{"compound": "bismuth niobate", "space_group": "Cmmm, no. 65", "method": "DFT-r2SCAN", "effective mass of electrons [m_e]": 0.60}
{"compound": "Ni3Co4Mn", "space_group": "P-4m2, no. 115", "method": "PET-OMat-S (machine-learned potential)", "cell volume per atom [Å^3/atom]": 11}
{"compound": "RuZrSr3O7", "space_group": "I4mm, no. 107", "method": "DFT-PBEsol", "spin polarization near the Fermi level [%]": -23.01, "maximum site-projected spin moment [Bohr magnetons]": 1.029}
{"compound": "MgO", "space_group": "Pm-3n", "measured": "MgO (Fm-3m): volume = 9.35 Å³/atom (300 K, diffraction)", "method": "PET-MAD-S 1.6 (machine-learned potential)", "cell volume per atom [Å^3/atom]": 14}
{"compound": "CuNi6Al", "space_group": "P4/mmm", "method": "SevenNet-0 (machine-learned potential)", "cell volume per atom [Å^3/atom]": 11}
{"compound": "Al3InC3", "space_group": "P-6m2, no. 187", "system": "+1% uniaxial strain along [0001]", "method": "DFT-r2SCAN", "average DOS within approximately ±0.2 eV of the Fermi level [states/eV per atom]": 0.226}
{"compound": "CoFeSi6P6", "space_group": "P21, no. 4", "method": "DFT-PBE", "net magnetization [μ_B/atom]": 0.1}
{"compound": "YInN2", "space_group": "I41/amd", "method": "DFT-PBE", "remark": "without LO-TO splitting", "maximum zone-center phonon frequency (no LO-TO splitting) [cm^-1]": 478}